Computed values

formula	symmetry	system	theory	remark	result	observed
NaScCl4	Pbcn	-	the RPA on the volume (on PBEsol's orbitals)	-	volume by the RPA 25.02 Å³ per atom	volume 25.52 Å³/atom (diffraction)
Mn₃Ni₅	Cmmm, No. 65	-	DFT-r2SCAN	not an altermagnet	spin polarisation of a current along its best direction 0.00 %; largest altermagnetic splitting 0.00 eV; mean altermagnetic splitting 0.000 eV	-
BiInO₄	P2/c, No. 13	-	DFT-HSE06	-	calculated band gap 1.15 eV	-
(101)-oriented CrNiP surface	Pnma, No. 62	-	DFT-r2SCAN	-	work function 4.26 eV	-
MgHgGe2As4	I-4	-	DFT-HSE06	-	calculated least direct gap 0.71 eV	-
Ba₃Ti₃O₈	P1̄, No. 2	-	r2SCAN+U	-	volume 14.2 Å³ per atom	-
Bi₆Fe₂Ti₃O₁₈	Cm, No. 8	-	UppASD on a fit to orders in HSE06	-	Néel temperature that the spin dynamics takes 532 K; frequency of the highest magnons at 300 K 16.8 THz; width of the highest magnons' line at 300 K 1.4 THz	-
AlB2-type MgB2	P6/mmm	-	DFT-r2SCAN	-	bulk modulus 153 GPa	bulk modulus 155 GPa (hexagonal MgB2 (AlB2 type), powder, 300 K, synchrotron x-ray diffraction in diamond anvil cell)
LiScF₄	I4₁/a, No. 88	-	DFT-HSE06	-	calculated band gap 8.84 eV	-
Rb8Co3O8	I-4	-	DFT-r2SCAN	-	volume 21.0 Å³ per atom	-
ZrPtPb	F-43m	(331) surface	DFT-r2SCAN	may be polar	surface energy 1.69 J/m²	-
AgSbTe	C2/m	-	r2SCAN+rVV10	-	shear modulus 17 GPa; Young's modulus 43 GPa	-
Rb₂NaTaSe₄	Fddd, No. 70	-	derived from G0W0 from HSE06	-	widening of HSE06's gap by G0W0 1.04 eV	-
SiSeS	P2₁/c, No. 14	-	DFT-HSE06	-	calculated least direct gap 3.72 eV; calculated band gap with spin-orbit coupling 3.69 eV	-
chalcopyrite MgSiP₂	-	-	r2SCAN+rVV10	-	shear modulus 37 GPa; Young's modulus 96 GPa	-
(331)-oriented half-Heusler HfNiSn surface	-	no spin	r2SCAN+rVV10	may be polar	surface energy 2.42 J/m²	-
Mn₃Sb₅O₉I₃	P1̄, No. 2	-	r2SCAN+U+rVV10	-	volume 20.2 Å³ per atom	-
Li3V2Sb4	P63/mmc	(11-20) surface	DFT-PBEsol	-	work function 3.32 eV	-
Fe3Co	P4/mmm	-	r2SCAN+DMFT at 600 K with a fixed double counting	-	magnetic ions' share of the states at the poorer edge of the gap by DMFT, taken as 0 if there is no gap or a wide band sets it 0.00 %; mean lasting moment of the Fe atoms by DMFT 1.92 μB	-
MgAl₂Te₂S₂	R3̄m, No. 166	-	r2SCAN+rVV10	-	volume 26.1 Å³ per atom	-
(213̄1)-oriented Hf₂Co₁₇ surface	R3̄m, No. 166	-	DFT-r2SCAN	-	surface energy 2.51 J/m²	-
CaP2	Pna21	-	AFQMC on cohesion (with the RPA's size correction)	-	cohesive energy by AFQMC 3.66 eV per atom; share of the cohesive energy that comes from correlation 49 %	-
CaCoN	P42/mmc	(101) surface	DFT-r2SCAN	-	surface energy 1.37 J/m²	-
Th₃AsN₃	R3m, No. 160	-	DFT-r2SCAN	-	magnetic moment 0.00 μB per atom	-